DFT results

tetragonal NbIrCo2 [P4/mmm] by r²SCAN → cell volume per atom 13 A^3/atom
tetragonal Zr2HfGa5 [I4mm] by GGA-PBEsol → cell volume per atom 17 A^3/atom
monoclinic Ir2Cu3 [C2/m] by r²SCAN → cell volume per atom 13 A^3/atom
trigonal Ga4Al2N3P3 [P3m1] by PET-OMAD-S (machine-learned potential) → cell volume per atom 15 A^3/atom
trigonal MgZn2S3 [P-3m1] by r²SCAN → cell volume per atom 17 A^3/atom
NaInSi [P4/nmm] by PET-OMAD-S (machine-learned potential) → cell volume per atom 24 A^3/atom
monoclinic YClI2 [C2/m] by LDA → cell volume per atom 37 A^3/atom
tetragonal ordered CdSe0.125Te0.875 [P-4m2] by r2SCAN+D3(BJ)-ATM → cell volume per atom 34 A^3/atom
monoclinic RbKAuAs [P21/m] by GGA-PBEsol → cell volume per atom 30 A^3/atom
tetragonal LaYV2O8 [I-4m2] by TM → cell volume per atom 14 A^3/atom
rhombohedral AuIrS2 [R-3m], uniaxial strain ε = -2% along [0001] by r²SCAN → cell volume per atom 19 A^3/atom
monoclinic Nb2O5 [C2/m], uniaxial strain ε = +1.6% along [100] by GGA-PBEsol → cell volume per atom 18 A^3/atom [experiment: unstrained Nb2O5 (C2/m): volume = 14.64 Å³/atom (diffraction)]